At the r2SCAN level, Heusler ZrNi2Ga (space group Fm-3m) shows an a-axis lattice constant of 6.063 Å, a ρ_calc of 8.294 g/cm3, an average nearest-neighbor distance of 2.625 Å and an average bond length from Zr to its 8 closest atoms of 2.625 Å. Experiment gives it a = 6.103 Å (diffraction).
At the r2SCAN level, Pd2Si (space group Fm-3m) shows an a-axis lattice constant of 5.685 Å.
According to r2SCAN, Nb6PdGa (space group Pm-3, No. 200) has an a-axis lattice constant of 5.169 Å.
According to r2SCAN, Au2GeSb (space group Pmmn, No. 59) has an a-axis lattice constant of 4.206 Å, a unit-cell parameter b of 5.560 Å, a c lattice constant of 7.418 Å, a ρ_calc of 11.26 g/cm3, an average nearest-neighbor distance of 2.742 Å and a minimum nearest-neighbour distance of 2.696 Å.
At the r2SCAN level, LaNiAl4Ge2 (space group R-3m, No. 166) shows an a-axis lattice constant of 4.122 Å and a c lattice constant of 31.77 Å.
At the r2SCAN level, Zr7TaAu2C4As2 (space group P3m1) (middle pair) shows an a-axis lattice constant of 6.784 Å, a c lattice constant of 13.20 Å and a minimum Ta–Ta separation of 4.471 Å.
According to r2SCAN, B_C (next to 1 Al and 3 W) in WAlC2 (space group P3m1, No. 156) (1 out of 18) has an a-axis lattice constant of 3.329 Å, a c lattice constant of 5.295 Å, a mean dopant–neighbour distance over the 4 closest atoms of 2.122 Å and a change in average atomic volume of 0.666 %.
According to r2SCAN, Mg_Bi in Pd6ZnBi (space group P4/mmm, No. 123) (1 out of 4) has an a-axis lattice constant of 3.989 Å, a c lattice constant of 7.850 Å, a mean dopant–neighbour distance over the 12 closest atoms of 2.820 Å and a change in average atomic volume of -1.512 %.